Crystal  Space group  System  Method  Result  lab value
TaMoS4  P1, triclinic  -  r2SCAN+D3(BJ)  a 5.633 Å; lattice constant b 6.334 Å; unit-cell edge length c 6.517 Å  -
Ga2GeSe  I-42d, tetragonal  (110) surface plane, thickness t = 6.1 Å  HISS  theoretical direct gap E_g,dir 1.003 eV  -
WMoS2Se2  P3m1, trigonal  -  r2SCAN+D3(BJ)  theoretical largest energy gap near the Fermi level 0.950 eV; theoretical E_gap (HOMO-LUMO) 0.950 eV  WMoS2Se2 (alloy, P63/mmc): optical gap = 1.74 eV (nanostructure, UV-Vis absorbance)
Mg2Zn2S3Se  Pm, monoclinic  Te-for-S substitution (site 1 of 3), on 1 of 12 sublattice sites  optB86b-vdW+U  theoretical largest energy gap near the Fermi level 2.377 eV; theoretical E_gap (HOMO-LUMO) 2.377 eV  -